monoclinic aluminum niobate
functional: r2SCAN
remark: doubtful
hole effective mass m_h* harmonically averaged over directions: 2.954 mₑ

TaCrPt6 in P-6m2
functional: LDA
electronic density of states near the Fermi level (within about 0.2 eV): 0.883 states/eV per atom
electron spin polarization in an energy window around E_F: 45.15 %
largest single-site spin moment (m_max): 2.649 Bohr magnetons

tetragonal Ni7GaAs2 in #139, ε_biax = +2% in the (001) plane
functional: MACE-MPA-0 (machine-learned potential)
V/N: 12.8 A^3/atom

tetragonal strontium metatantalate in #123
functional: HSE06
lattice parameter along the a axis: 3.929 angstrom
c-axis length: 7.957 angstrom
ρ: 7.375 g/cc
average nearest-neighbor distance: 2.044 angstrom

monoclinic BaBiBS4 in #12
functional: r2SCAN
V/N: 25.5 A^3/atom
observed: volume = 24.76 Å³/atom (293 K, diffraction)

triclinic Zn2CdHg2Se2Te3 in #1, P1-ordered, unlike-pair fraction 54%
functional: r²SCAN0
computed bandgap energy: 1.77 eV

trigonal AcFeO6Cl in #149
functional: MGGAC
electron spin polarization in an energy window around E_F: -100 %
largest single-site spin moment (m_max): 1.702 Bohr magnetons

monoclinic Ge2Te5 in #12
functional: HSE06
computed bandgap energy: 0.71 eV

tetragonal antimony oxybromide in #129
functional: optB86b-vdW+U
computed smallest valence-to-conduction band gap at the same k-point: 1.928 eV

gray arsenic, +1.5% uniaxial strain parallel to [11-20]
functional: LDA
strain-induced change in total energy: 1.675 meV per atom
uniaxial stress (+ tensile, − compressive): 1.755 GPa

PtZn8 in I4/mmm
functional: PBEsol
lowest ω_opt(Γ) (< 0 if imaginary): 87.11 cm⁻¹

monoclinic TiNb4 in #12
functional: r²SCAN+SOC
V/N: 17.8 A^3/atom

tetragonal Hf4Ni3Zn in #123
functional: mBEEF
remark: doubtful: it includes the strain energy of another functional's geometry
ΔH_f: -0.37 eV/atom

monoclinic Na2ScBiSe2S2 in #10
functional: LDA
remark: doubtful
CBM effective mass: 0.75 mₑ

triclinic C8H5ClN4 in #2, at 4.5 GPa
functional: rVV10
remark: without LO-TO splitting
top zone-centre optical mode: 3182 cm⁻¹

rhombohedral Pb2CdSnS4 in #166, at the lattice parameters of Pb2CdSnSe4
functional: r2SCAN
elastic constant C11: 4.58 GPa
elastic constant C12: 87.54 GPa
elastic constant C13: 22.76 GPa
elastic constant C33: 69.68 GPa
elastic constant C44: -43.28 GPa

Hf2Zr2Se7Te in Pm, +1.5% uniaxial strain along [100]
functional: rev-vdW-DF2
strain-induced change in total energy: 1.544 meV per atom
uniaxial stress (+ tensile, − compressive): 1.345 GPa

3C-silver, ε_biax = -1.5% in the (110) plane
functional: MS-B86bl
electronic density of states near the Fermi level (within about 0.2 eV): 0.260 states/eV per atom
Fermi velocity averaged over the Fermi surface: 14.38 10⁵ m/s
avg. in-plane stress (+ = tension): -2.641 GPa

orthorhombic VSTe in #24
functional: MACE-MPA-0 (machine-learned potential)
remark: without LO-TO splitting
top zone-centre optical mode: 394 cm⁻¹

K5AgAs2 in R-3m
functional: HSE06
V/N: 32.9 A^3/atom

orthorhombic IrPtNiSi3 in #25
functional: LDA
electronic density of states near the Fermi level (within about 0.2 eV): 0.417 states/eV per atom

orthorhombic CuInSnSe4 in #74
functional: PET-OMat-S (machine-learned potential)
bulk modulus: 56 GPa

hexagonal VCu3 in #194
functional: LDA (VWN)
remark: not the ground state
magnetization M: 0.39 Bohr magnetons per atom

tetragonal MgCdY6In4 in #123
functional: HSE06
electronic density of states near the Fermi level (within about 0.4 eV): 0.482 states/eV per atom

rhombohedral NaLiGeTeO6 in #146, ε_biax = -1% in the (0001) plane
functional: G0W0+BSE
lowest direct exciton binding energy: 1.224 eV
optical gap (lowest bright exciton): 5.421 eV
refractive index at 589 nm including excitonic effects: 1.786

tetragonal Na2TlPO4 in #121
functional: LAK
CBM effective mass: 0.67 mₑ

B2 nickel monoaluminide
functional: PBEsol
V/N: 11.7 A^3/atom
observed: volume = 11.96 Å³/atom (diffraction)

monoclinic KAlSeTe in #4
functional: PBEsol
hole effective mass m_h* harmonically averaged over directions: 1.579 mₑ
total-energy difference E − E(ordered I212121): -14.07 meV per atom

TiCrAlC in P-3m1
functional: LDA
electronic density of states near the Fermi level (within about 0.2 eV): 0.457 states/eV per atom

monoclinic SnBr2I2 in #15, at 1.5 GPa
functional: r²SCAN+D3(BJ)
remark: doubtful
hole effective mass m_h* harmonically averaged over directions: 1.558 mₑ

Mg2HgZnS4 in P3m1
functional: MACE-MPA-0 (machine-learned potential)
elastic constant C44: 17.71 GPa
Poisson's ratio (Voigt–Reuss–Hill average): 0.340
longitudinal sound speed in the polycrystalline material: 4.590 km s⁻¹
aggregate shear-wave velocity V_S: 2.261 km s⁻¹
Debye temperature Θ_D from the average sound velocity: 264.3 K

tetragonal NaBeBi in #129
functional: SevenNet-0 (machine-learned potential)
lowest ω_opt(Γ) (< 0 if imaginary): 31.12 cm⁻¹